* ZnPd₃Fe₂ in P4/mmm: HSE06 volume 14.5 Å³/atom
* chalcopyrite GaAgTe₂: PBEsol volume 29.9 Å³/atom [experiment: volume 29.51 Å³/atom (diffraction)]
* AgNb₂ in Fmmm: HSE06 volume 17.6 Å³/atom
* GeSiC in Cm: r²SCAN volume 14.2 Å³/atom